Computed values

Crystal  Symmetry  Case  measured  Functional  Remark  Result
Pt4GeSi3  Pm  -  -  GGA-PBEsol  -  volume per atom 15.2 Å³ per atom
TiTaRuCu  F-43m  at 2 gigapascals  -  r²SCAN  -  mean density of states in a window of roughly ±0.2 eV centred on E_F 0.665 states/eV per atom; average Fermi velocity 2.711 10⁵ m/s
LaIr3GeSi  P6/mmm  -3% biaxial strain in the (0001) plane  -  GGA-PBEsol  -  strain energy per atom 38.22 meV/atom; average in-plane stress (tensile positive) -12.26 GPa
fcc Ir  Fm-3m  -  shear modulus 210 GPa (fcc), Young's modulus 538 GPa (fcc), C11 580 GPa (single crystal, 300 K), C12 242 GPa (single crystal, 300 K)  GGA-PBE  -  mean density of states in a window of roughly ±0.2 eV centred on E_F 0.961 states/eV per atom; average Fermi velocity 7.591 10⁵ m/s; G_Hill 224.5 GPa; aggregate Young's modulus Y (VRH) 554.7 GPa; single-crystal elastic constant C11 589.5 GPa; single-crystal elastic constant C12 229.0 GPa
MoSeTe  -  2D slab, ε_biax = +2% in plane  -  GGA-PBEsol  -  avg. NN distance r_NN 2.600 Å; separation of the outermost nuclei along the surface normal 3.423 Å; smallest first-neighbour distance of tellurium 2.707 Å; longest Te–neighbour distance in the first coordination sphere 2.707 Å
MnP-type PtGe  Pnma  -  formation enthalpy -91 kJ/mol (by direct synthesis calorimetry)  GGA-PBEsol  -  ΔH_f -0.51 eV per atom
CdZn3SeTe3  P3m1  at 4.5 gigapascals  -  Stillinger-Weber (force field)  -  lowest zone-centre optic mode frequency (negative when imaginary) 43.51 cm⁻¹
MgZnO2  Cm  Cm order with 50% unlike pairs  -  PBE+D3(BJ)  doubtful: it includes the strain energy of another functional's geometry  ΔH_f -2.07 eV per atom
GeBi3SbTe7  P3m1  -  -  r²SCAN  -  average electron effective mass 0.12 m_0
YSn3  Fm-3m  on the lattice of YCd3  -  GGA-PBEsol  -  avg. NN distance r_NN 3.052 Å; ⟨d_NN⟩ (Sn site, 8-fold coordination) 3.052 Å
GaAl3B2N6  P3m1  -  -  r²SCAN  -  calculated band gap E_g 4.07 eV
LiMgF3  Pm-3m  -  -  SevenNet-l3i5 (machine-learned potential)  -  G_Hill 38.58 GPa; aggregate Young's modulus Y (VRH) 96.77 GPa; single-crystal elastic constant C11 137.9 GPa; single-crystal elastic constant C12 29.38 GPa; single-crystal elastic constant C44 30.63 GPa; isotropic Poisson ratio (VRH) 0.254
Na3BiO4  I-42m  -  Na3BiO4 (P2/c): formation enthalpy -288 kcal/mol (298 K)  r²SCAN  -  ΔH_f -1.39 eV per atom
CeAuSb2  P4/nmm  -  -  GGA-PBEsol  -  ΔH_f -0.71 eV per atom
MnFePt6  Fm-3m  -  -  GGA-PBEsol  doubtful: it includes the strain energy of another functional's geometry  ΔH_f -0.23 eV per atom
Nb2MoReSeS7  -  2D slab  -  revPBE  doubtful  work function φ 5.30 eV
Hf4Co7Ge6  Im-3m  -  -  GGA-PBE  -  mean density of states in a window of roughly ±0.4 eV centred on E_F 0.489 states/eV per atom
PbZrO3  P4mm  +1.5% equibiaxial strain in (001), other strain components zero  -  MACE-MPA-0 (machine-learned potential)  -  strain energy per atom 6.163 meV/atom; average in-plane stress (tensile positive) 4.181 GPa
Co2NiPt2CuAl6  Pmm2  -  -  GGA-PBEsol  -  mean density of states in a window of roughly ±0.4 eV centred on E_F 0.374 states/eV per atom
Zr3SSe3Te2  -  sheet  -  HSE  doubtful: this k-mesh is coarse for a metal  electron affinity (EA) 4.74 eV
ScNbO4  Cmmm  -  ScNbO4 (P2/c): optical gap 4.8 eV (from a fit with excitons, not a Tauc plot, at room temperature, by diffuse reflectance, on a powder)  GW (G0W0@LDA)  -  calculated lowest direct band-gap energy E_dir 3.658 eV
MnS  P4/nmm  at 2 gigapascals  -  AM05  -  total magnetic moment per atom 0.56 Bohr magnetons per atom
CsLiTa2O6  Amm2  -  -  HSE06@PBE  -  calculated band gap E_g 4.50 eV
SnBr2  -  sheet  -  GGA-PBEsol  -  avg. NN distance r_NN 2.980 Å; separation of the outermost nuclei along the surface normal 3.329 Å; a-axis lattice constant 4.280 Å; ⟨d_NN⟩ (Sn site, 6-fold coordination) 2.980 Å
hexagonal BN  -  +2% equibiaxial strain in (0001)  -  LDA  doubtful  hole effective mass (harmonic mean over directions) 0.941 m_0
Mo2SSe3  -  2D slab, ε_biax = -1.5% in plane  -  PBE0@PBE  -  calculated band gap E_g 2.84 eV
Fe2Pt3Ni3  P4mm  uniaxial strain ∥ [001]: +1%  -  GGA-PBEsol  doubtful  total magnetic moment per atom 0.61 Bohr magnetons per atom
SiGe5N8  Pm  +1.5% equibiaxial strain in (001)  -  LAK  -  average electron effective mass 0.29 m_0
Mn  Im-3m  -  Mn (α, I-43m): ordered moment 0.5 μB (for Mn, neutron diffraction)  GGA-PBE  -  mean density of states in a window of roughly ±0.2 eV centred on E_F 2.038 states/eV per atom; average Fermi velocity 2.648 10⁵ m/s; electron spin polarization in an energy window around E_F 50.91 %; largest single-site spin moment (m_max) 0.792 μB
rock-salt ScP  -  -  -  LDA  without LO-TO splitting  highest phonon wavenumber at q = 0 (without LO–TO splitting) 331 cm⁻¹
Pb2FeNbO6  P4/mmm  +1.5% equibiaxial strain in (100)  -  GGA-PBEsol  -  total magnetic moment per atom 0.37 Bohr magnetons per atom
CaWO3  Pm-3m  at 6 gigapascals  -  GGA-PBEsol  -  volume per atom 11.9 Å³ per atom